DFT results

At the DFT-LDA level, hawleyite (CdS) shows an average volume per atom of 24.4 Å³/atom. When it is measured, the volume is 24.81 Å³/atom (diffraction).
According to PET-OMAD-S (machine-learned potential), InGaAl2N4 [P3m1, trigonal] has an average volume per atom of 11.9 Å³/atom.
At the rev-vdW-DF2 level, RbPb2AsBr2 [P-6m2, hexagonal] shows an average volume per atom of 34.7 Å³/atom.
At the MACE-MPA-0 (machine-learned potential) level, La6AgIn [P-6m2, hexagonal] shows an average volume per atom of 31.8 Å³/atom.
At the GGA-PBE level, Li2AuIn [F-43m, cubic] (at a pressure of 5 GPa) shows an average volume per atom of 16.4 Å³/atom. As measured, Li2AuIn (F-43m) at ambient pressure has a volume of 16.90 Å³/atom (diffraction).
According to GGA-PBE, In3AlGa2As6 [P31m, trigonal] has an average volume per atom of 26.6 Å³/atom.
At the r²SCAN level, α-Sn shows an average volume per atom of 35.4 Å³/atom. In experiments on it, the volume is 34.19 Å³/atom (diffraction).
According to GGA-PBE, L12 Pt3Sn has an average volume per atom of 16.7 Å³/atom. When it is measured, the volume is 16.00 Å³/atom (diffraction).